Calculated properties

compound, space group, case, theory, atomic volume [Å³ per atom], measured
rocksalt RbBr, -, -, PET-OMAD-S (machine-learned potential), 40.1, volume 40.65 Å³/atom (diffraction)
monoclinic Pd₂PSb₂I, No. 4, -, DFT (PBEsol), 21.6, -
monoclinic CdSn₅S₆, No. 6, +1.5% biaxial strain parallel to (010), r²SCAN+rVV10, 24.2, -
Ga4AlIn3As8, R3m, -, MACE-MPA-0 (machine-learned potential), 26.0, -
c-BP, -, -, DFT-LDA, 11.4, volume 11.68 Å³/atom (diffraction)
orthorhombic Sr₄Al₂PN, No. 38, -, MACE-MPA-0 (machine-learned potential), 29.0, -
TiTaNb2, Pmmm, -, PET-OMAD-S (machine-learned potential), 17.2, -
orthorhombic Ag₅BiS₄Cl₂, No. 38, -, DFT (PBEsol), 22.4, -
hexagonal WS₂, No. 194, -1% biaxial strain parallel to (0001), PBE+D3(BJ), 17.1, unstrained WS2 (P63/mmc): volume 17.68 Å³/atom (diffraction)
rhombohedral BiSb₃Se₆, No. 160, -4.5% biaxial strain parallel to (0001), PBE+D3(BJ), 25.5, -
hexagonal ordered Hf₀.₅Ti₀.₅Sb₀.₅P₀.₅, No. 187, "ordered, space group P3m1, 5% unlike pairs", DFT (r2SCAN), 19.3, -
tetragonal ordered InP₀.₅As₀.₅, No. 115, +1% biaxial strain parallel to (001), CHGNet 0.3.0 (machine-learned potential), 28.1, -
trigonal ordered Ga₀.₅In₀.₅P, No. 156, -, DFT (r2SCAN), 23.0, -
monoclinic Fe₂PtNi, No. 10, -, DFT (PBEsol), 12.2, -
Ni3Fe, Pmmn, -, DFT (PBE), 11.1, Ni3Fe (Pm-3m): volume 11.14 Å³/atom (diffraction)
tetragonal ordered Rb₀.₅K₀.₅MgF₃, No. 123, -1.6% biaxial strain parallel to (001), DFT (PBE), 13.7, -